* Al2SSe (P-6m2): PBE+D3(BJ) hole effective mass (harmonic mean over directions) 0.509 m0, Voigt–Reuss–Hill shear modulus 19.70 GPa, modulus of elasticity (Hill average) 49.29 GPa, second-order elastic constant C11 101.5 GPa, second-order elastic constant C12 27.23 GPa, second-order elastic constant C13 10.01 GPa
* WTiO4(1 0 0) surface (No. 31), film thickness 7.1 Å: r2SCAN meta-GGA theoretical band gap 0.00 eV
* YSc4GaN6 (P2/m), Si substituting for N (site 2 of 4), 1 in 12: DFT-LDA (remark: doubtful: it includes the strain energy of another functional's geometry) substitutional energy 5.78 eV
* Cd5SeTe4 (R3m), (010) surface, 6.9 Å film: DFT (PBEsol) (remark: doubtful: it includes the strain energy of another functional's geometry) surface energy per unit area 0.29 J/m^2
* LuSc3Ga2Al2O12 (No. 146): SevenNet-0 (machine-learned potential) Voigt–Reuss–Hill shear modulus 78.43 GPa, modulus of elasticity (Hill average) 203.8 GPa, second-order elastic constant C11 317.8 GPa, second-order elastic constant C12 154.5 GPa, second-order elastic constant C13 98.76 GPa, second-order elastic constant C33 224.9 GPa
* Al2CS (R3m), Cl substituting for S, 1 in 7: HSE06 hybrid DFT (remark: doubtful) M_tot per cell 0.250 Bohr magnetons, largest on-site spin moment 0.006 Bohr magnetons
* rutile tin(IV) oxide, Ge dopant on a Sn site, site fraction 1/8: PBEsol+D3(BJ) (remark: doubtful: it includes the strain energy of another functional's geometry) substitutional energy 0.42 eV
* δ-dinickel silicide(0 0 1) surface, film thickness 7.0 Å: PET-OMat-S (machine-learned potential) surface energy per unit area 2.11 J/m^2
* CaAl2PbSi (No. 156): DFT (PBE) cell volume per atom 24.4 Å3/atom
* HfPtSe2Te2, Zr substituting for Hf in a sheet, 1 in 6: DFT (PBEsol) a-axis lattice constant 3.782 angstrom, unit-cell parameter b 6.231 angstrom, thickness t measured between outermost atomic centres 3.664 angstrom, average bond length at the dopant site (8 nearest neighbors) 2.885 angstrom, relative variation of the area per atom 0.043 %
* SnSi5Ge5C (Pm): DFT (PBE) E_f 0.22 eV/atom
* In7As6Sb (No. 119), neutral In monovacancy (site 4 of 4), 28-atom simulation cell: PBE+D3 (remark: doubtful) M_tot per cell 0.000 Bohr magnetons, largest on-site spin moment 0.000 Bohr magnetons
* ZrTa3C4(0 1 0) surface (No. 11), film thickness 8.0 Å: DFT (PBE) average nearest-neighbor distance ⟨dNN⟩ 2.156 angstrom, slab thickness between the outermost nuclei 6.440 angstrom, minimum nearest-neighbour distance 2.074 angstrom
* ZrSnSe4 (No. 10): r2SCAN meta-GGA density of states N(E) averaged over approximately EF ± 0.2 eV 0.165 states/eV per atom
* Mg3CdO4 (No. 156): DFT (PBEsol) conduction-band effective mass 0.31 m0
* TiVO4 (No. 65), neutral O monovacancy (next to 1 Ti and 2 V), 24-atom simulation cell: DFT (PBE) mean outward relaxation of the nearest neighbours around the defect 0.342 angstrom, largest displacement of a host atom 0.408 angstrom
* Pd (palladium) (No. 225), substitutional Al impurity, site fraction 1/27: PET-OMat-S (machine-learned potential) substitutional energy -2.75 eV
* In2GaSbAs2(11-20) surface (No. 156), film thickness 4.3 Å: PW91 theoretical band gap 1.48 eV
* HfO2 (P42/nmc), Si substituting for Hf, 1 in 8: HSE06@PBE theoretical maximum gap around the Fermi energy 6.217 eV, theoretical energy gap between occupied and unoccupied states 6.217 eV [experiment: undoped HfO2 (phase not stated): band gap 5.8 eV (approximate)]
* Pb3S2Se (P-3m1), (11-20) surface, 8.6 Å film: HSE06 hybrid DFT theoretical smallest direct gap 2.022 eV
* FeS (iron monosulfide), sheet: DFT (PBEsol) density of states N(E) averaged over approximately EF ± 0.4 eV 0.567 states/eV per atom
* TiS2 (I-42d): PET-MAD-S 1.6 (machine-learned potential) cell volume per atom 26.8 Å3/atom [experiment: TiS2 (C2/m): volume 39.12 Å³/atom (diffraction)]
* CdI2-type titanium(IV) telluride, sheet, 4-layer stack: DFT (PBE) density of states N(E) averaged over approximately EF ± 0.2 eV 0.477 states/eV per atom
* TiSnS2Se2 (No. 12), sheet, 1 layer thick: PBE+rVV10L (remark: doubtful: it includes the strain energy of another functional's geometry) E_f -0.70 eV/atom